crystal  space group  case  theory  remark  calculated band gap [eV]  expt.
LiNiPO4  Pnma  -  PBE0  -  6.31  optical gap 5.1 eV (powder, main absorption edge in diffuse reflectance)
RbPb$_2$Cl$_5$  P2$_1$/c  -  HSE06  -  4.64  band gap 4.83 eV (monoclinic)
BaCuSeF  P4/nmm  on the r2SCAN structure  HISS  -  2.95  band gap 3.0 eV (P4/nmm, 298 K, bulk, undoped)
Ni$_2$Mo$_3$O$_8$  P6$_3$mc  using the r2SCAN+U-optimized structure  HISS  -  3.40  band gap 1.7 eV (polar hexagonal A2Mo3O8 (kamiokite type), single crystal, optical transmittance)
Ba$_9$SrTi$_{10}$O$_{30}$  P4  -  B3LYP  -  3.66  -
LiH  Fm-3m  on the r2SCAN structure  PBE0  -  4.64  -
antifluorite dipotassium selenide  -  geometry: r2SCAN-rVV10  G₀W₀@r2SCAN, plus r2SCAN's shift by spin-orbit coupling  -  4.00  -
PbFe12O19  P63/mmc  on the r2SCAN+U structure  HSE06  -  2.79  band gap 2.3 eV
europium(III) tungstate  C2/c  -  HSEsol  -  3.43  -
scheelite calcium wolframate  -  r2SCAN-optimized structure  G₀W₀@r2SCAN  -  6.65  -
rubidium tetrachloroaurate(III)  C2/c  -  vdW-DF2  -  1.57  optical gap 2.37 eV (layered ABX4 type, monoclinic, powder absorption spectroscopy)
pyrite-type nickel disulphide  -  r2SCAN-optimized structure  r2SCANh  -  1.88  band gap 0.27 eV
orthorhombic LaGaO3  Pnma  -  BLYP  -  2.99  band gap 4.4 eV (orthorhombic perovskite)
SrSeO4  P21/c  on the r2SCAN structure  HSE06 with spin-orbit coupling  -  5.97  -
Tl$_6$SI$_4$  P4/mnc  -  PBEsol  -  1.33  band gap 2.04 eV
iron(III) oxychloride  Pmmn  -  HSE06  -  3.27  band gap 1.9 eV
lanthanum copper oxysulfide  P4/nmm  r2SCAN-optimized structure  HISS  -  3.39  band gap 3.1 eV (298 K)
BaNd2CuO5  P4/mbm  -  r2SCAN0  4f levels left out  4.76  -
rocksalt manganous oxide  Fm$\bar{3}$m  -  r2SCANh  -  2.73  band gap 3.6 eV (298 K)
Tl$_2$CeP$_2$S$_7$  P2$_1$/c  -  HSE06, corrected for spin-orbit coupling  -  3.20  -
BaMn2As2  I4/mmm  on the r2SCAN structure  r2SCANh  -  1.14  band gap 0.86 eV (single crystal, infrared transmission)
Pr3Ga3Ge2O10S3  P-62c  on the r2SCAN structure  B3LYP  4f levels left out  4.85  -
Sr$_2$SnS$_3$F$_2$  Pnma  r2SCAN-optimized structure  HSE06 with spin-orbit coupling  -  3.18  Sr2SnS3F2 (orthorhombic): band gap 3.06 eV
KCu$_3$S$_2$  C2/m  -  rVV10  -  0.33  band gap 1.46 eV (powder, UV-vis absorption)